Computed values

## ordered Ta0.5Nb0.5N (P-6)
rSCAN results
calculated electronic band gap: 0.00 eV

## Li7SbO6 (R3)
GGA-PBE results
calculated electronic band gap: 3.68 eV

## LuTaO4 (P-4m2)
HSE06@PBE results
calculated electronic band gap: 4.50 eV

## HfWO5 (I4mm)
r²SCAN results
calculated electronic band gap: 1.93 eV

## AlAgPt2Mo12 (P2/m)
SCAN results
calculated electronic band gap: 0.00 eV

## ZnGaInO4 (R3m), +2.4% biaxial strain parallel to (0001), zero out-of-plane strain
GGA-PBE results
calculated electronic band gap: 0.94 eV
lab value: unstrained ZnGaInO4 (R-3m): band gap = 3.27 eV (powder, optical gap)

## B2 AuZn (Pm-3m), in the TiAu lattice
LDA results
calculated electronic band gap: 0.00 eV
lab value: unstrained AuZn (CsCl type, Pm-3m): band gap = 0 eV (a metal, no gap)

## ordered Ge0.25Si0.75O2 (C2/m), +3% biaxial strain parallel to (100), zero out-of-plane strain
GGA-PBE results
calculated electronic band gap: 2.69 eV

## wurtzite MgTe (P63mc), at 3 GPa
PBE+SOC results
calculated electronic band gap: 2.44 eV
lab value: MgTe (β, wurtzite, P63mc) at ambient pressure: band gap = 3.49 eV (direct)

## Zn2CdO3 (Cm)
LDA results
remark: doubtful: the gap is so narrow that the bands may be crossed or inverted
calculated electronic band gap: 0.08 eV

## ordered Ge0.5Si2.5N4 (Pm), biaxially strained by +1.5% in the (001) plane
HSE06@PBE results
calculated electronic band gap: 5.19 eV

## GeSi5 (P3m1), +1% biaxial strain in the (0001) plane
HSE06@PBE results
calculated electronic band gap: 0.91 eV